Calculated properties

- Al2CoNi2Ti (P3m1, No. 156): PBE a-axis length 4.109 Å, unit-cell parameter c 5.101 Å, calculated density 6.193 g cm⁻³, average nearest-neighbor distance 2.508 Å, d_min(Al–first shell) 2.510 Å, longest Al bond length in the first coordination shell 2.950 Å
- Ni2GaSb (Pmn21), +1.2% biaxial strain in the (001) plane: PBEsol a-axis length 3.712 Å, length of lattice vector b 5.569 Å, unit-cell parameter c 5.729 Å, calculated density 8.661 g cm⁻³, average nearest-neighbor distance 2.433 Å, d_min(Sb–first shell) 2.485 Å
- Al3CoCuNi (Pm, No. 6): PBEsol a-axis length 6.486 Å, length of lattice vector b 2.867 Å, unit-cell parameter c 8.166 Å, calculated density 6.069 g cm⁻³, average nearest-neighbor distance 2.469 Å, conventional unit-cell parameter β 109.2 degrees
- Cd2MnSeTe2 (Imm2): PBEsol a-axis length 4.456 Å, length of lattice vector b 4.467 Å, unit-cell parameter c 18.51 Å, calculated density 5.535 g cm⁻³, average nearest-neighbor distance 2.671 Å, d_min(Mn–first shell) 2.534 Å
- TaVN2 (P-6m2): r²SCAN a-axis length 2.857 Å, unit-cell parameter c 5.524 Å, calculated density 11.05 g cm⁻³, average nearest-neighbor distance 2.128 Å, d_min(N–first shell) 2.103 Å, longest N bond length in the first coordination shell 2.201 Å
- NbO4V (I-4m2, No. 119), +0.5% (001) biaxial strain: PBEsol a-axis length 3.876 Å, unit-cell parameter c 9.550 Å, calculated density 4.811 g cm⁻³, average nearest-neighbor distance 1.975 Å, d_min(V–first shell) 1.976 Å, longest V bond length in the first coordination shell 2.017 Å
- moganite (SiO2) (C2/c): PBEsol a-axis length 13.90 Å, length of lattice vector b 4.929 Å, unit-cell parameter c 8.795 Å, calculated density 2.552 g cm⁻³, average nearest-neighbor distance 1.620 Å, conventional unit-cell parameter β 128.9 degrees [observed: SiO2 (hexagonal quartz-like): density = 2.65 g/cm³]
- ordered InTe0.5S0.5 (Fmmm, No. 69), +1% (010) biaxial strain: r²SCAN a-axis length 7.055 Å, length of lattice vector b 11.67 Å, unit-cell parameter c 11.89 Å, calculated density 5.286 g cm⁻³, average nearest-neighbor distance 2.842 Å, d_min(Te–first shell) 2.822 Å
- Mo2ReSe8W (Pmm2, No. 25), +1% (010) biaxial strain: PBE+D3(BJ) a-axis length 3.284 Å, length of lattice vector b 12.68 Å, unit-cell parameter c 5.728 Å, calculated density 8.310 g cm⁻³, average nearest-neighbor distance 2.523 Å, d_min(W–first shell) 2.533 Å
- Ca4SnPbO8 (P2/m), -3% biaxial strain in the (100) plane: r²SCAN a-axis length 5.916 Å, length of lattice vector b 3.233 Å, unit-cell parameter c 9.479 Å, calculated density 5.626 g cm⁻³, average nearest-neighbor distance 2.172 Å, d_min(O–first shell) 2.016 Å
- La2P2TeZn (P-6m2, No. 187), +0.75% (0001) biaxial strain: PBE a-axis length 4.630 Å, unit-cell parameter c 10.97 Å, calculated density 4.344 g cm⁻³, average nearest-neighbor distance 2.645 Å, d_min(P–first shell) 2.215 Å, longest P bond length in the first coordination shell 2.215 Å
- nitratine (nitrate of soda), P = 2 GPa: PBEsol a-axis length 5.061 Å, unit-cell parameter c 15.77 Å, calculated density 2.421 g cm⁻³, average nearest-neighbor distance 1.475 Å, d_min(O–first shell) 1.259 Å, longest O bond length in the first coordination shell 1.259 Å [observed: NaNO3 (soda niter (calcite type), R-3c) at ambient pressure: a = 5.07, c = 16.829 Å (298 K, X-ray diffraction); NaNO3 (soda niter, R-3c) at ambient pressure: density = 2.261 g/cm³ (from X-ray cell)]
- InS (I4/mcm), -0.75% uniaxial strain along [001]: PBE a-axis length 7.956 Å, unit-cell parameter c 6.622 Å, calculated density 4.655 g cm⁻³, average nearest-neighbor distance 2.711 Å, d_min(S–first shell) 2.510 Å, longest S bond length in the first coordination shell 2.510 Å [observed: unstrained InS (orthorhombic, Pnnm): density = 5.2 g/cm³ (298 K)]
- Mn3Co2O5 (R-3m): PBE a-axis length 3.114 Å, unit-cell parameter c 36.27 Å, calculated density 5.931 g cm⁻³, average nearest-neighbor distance 2.154 Å
- Sn8STe7 (Pmmm): PBEsol a-axis length 4.387 Å, length of lattice vector b 8.761 Å, unit-cell parameter c 12.45 Å, calculated density 6.509 g cm⁻³, average nearest-neighbor distance 3.051 Å, d_min(Sn–first shell) 2.937 Å
- AlB3N4 (Imm2, No. 44): PBE+D3(BJ) a-axis length 2.638 Å, length of lattice vector b 13.29 Å, unit-cell parameter c 4.707 Å, calculated density 2.324 g cm⁻³, average nearest-neighbor distance 1.499 Å
- HfO8Sn3 (C222, No. 21), -1.5% (001) biaxial strain: r²SCAN a-axis length 5.552 Å, length of lattice vector b 10.23 Å, unit-cell parameter c 5.736 Å, calculated density 6.753 g cm⁻³, average nearest-neighbor distance 2.050 Å, d_min(Hf–first shell) 2.049 Å
- ordered Zr0.8Hf0.2O2 (R-3m, No. 166), P = 4 GPa: PBEsol a-axis length 3.560 Å, unit-cell parameter c 43.60 Å, calculated density 7.322 g cm⁻³, average nearest-neighbor distance 2.177 Å, d_min(Hf–first shell) 2.167 Å, longest Hf bond length in the first coordination shell 2.177 Å
- ZrCl4 (zirconium chloride) (P2/c, No. 13), -3.6% (001) biaxial strain: PBE+D3(BJ) a-axis length 6.101 Å, length of lattice vector b 7.140 Å, unit-cell parameter c 6.249 Å, calculated density 2.927 g cm⁻³, average nearest-neighbor distance 2.394 Å, d_min(Zr–first shell) 2.323 Å [observed: ZrCl4 (P2/c): a = 6.361, b = 7.407, c = 6.256 Å (X-ray diffraction, on the paper's own axes); unstrained ZrCl4 (monoclinic, P2/c): density = 2.803 g/cm³ (288 K)]
- Pt4Ge3Si3 (P-6m2): PBE a-axis length 4.021 Å, unit-cell parameter c 12.37 Å, calculated density 10.38 g cm⁻³, average nearest-neighbor distance 2.527 Å, d_min(Pt–first shell) 2.480 Å, longest Pt bond length in the first coordination shell 2.791 Å
- PtSi8Ti6Zr (Pm, No. 6), P = 7.5 GPa: r²SCAN a-axis length 4.961 Å, length of lattice vector b 3.648 Å, unit-cell parameter c 12.79 Å, calculated density 5.726 g cm⁻³, average nearest-neighbor distance 2.459 Å, d_min(Pt–first shell) 2.451 Å
- Al3As6GaIn2 (Cm, No. 8), -1% (010) biaxial strain: PBE a-axis length 17.93 Å, length of lattice vector b 4.184 Å, unit-cell parameter c 8.241 Å, calculated density 4.580 g cm⁻³, average nearest-neighbor distance 2.496 Å, d_min(Ga–first shell) 2.483 Å
- D019 SnTi3 (P63/mmc, No. 194): PBEsol a-axis length 5.833 Å, unit-cell parameter c 4.697 Å, calculated density 6.294 g cm⁻³, average nearest-neighbor distance 2.881 Å [observed: a = 5.93, c = 4.77 Å (DO19), density = 6 g/cm³]
- LiAgCl2 (R-3m), +1.6% uniaxial strain along [1-100]: PBEsol a-axis length 3.760 Å, unit-cell parameter c 18.35 Å, calculated density 4.161 g cm⁻³, average nearest-neighbor distance 2.600 Å, d_min(Ag–first shell) 2.709 Å, longest Ag bond length in the first coordination shell 2.723 Å